Calculated properties

According to r2SCAN, TiBi6F22 (#2) has a bulk modulus of 34 GPa.
Measurements on AlO(OH) (Pnma) find a bulk modulus of 145.3 GPa (ultrasonics by Haussühl). According to r2SCAN+rVV10, α-aluminum oxyhydroxide has a bulk modulus of 160 GPa.
According to r2SCAN, Ba11As4Se5 (#5) has a bulk modulus of 32 GPa.
At the r2SCAN+rVV10 level, Ga4SbAsP2 (#7) shows a bulk modulus of 76 GPa.
At the r2SCAN+rVV10 level, Ra2Ba2O7 (#51) shows a bulk modulus of 71 GPa.
At the r2SCAN+rVV10 level, MnZr3Se7 (P-3) shows a bulk modulus of 43 GPa.
According to r2SCAN, Pd3Te (#82) has a bulk modulus of 135 GPa.
At the r2SCAN level, Sn4Ca12NaSbTe18 (#8) shows a bulk modulus of 37 GPa.
At the r2SCAN level, Ti10NbV17S48 (C2/m) shows a bulk modulus of 55 GPa.
According to r2SCAN+rVV10, AlBeCdCuTe4 (#82) has a bulk modulus of 54 GPa.
According to r2SCAN, Sn5Ag3P6 (#121) has a bulk modulus of 56 GPa.
According to r2SCAN, K2CuVS4 (Fddd) has a bulk modulus of 23 GPa.
At the r2SCAN level, CsBa7Hf8N16 (Amm2) shows a bulk modulus of 105 GPa.
According to r2SCAN+rVV10, Bi4Ta3IO16 (P1) has a bulk modulus of 86 GPa.
According to r2SCAN, WMoC (P31m) has a bulk modulus of 333 GPa.
At the r2SCAN+U level, NiZnPb2O6 (#146) shows a bulk modulus of 154 GPa.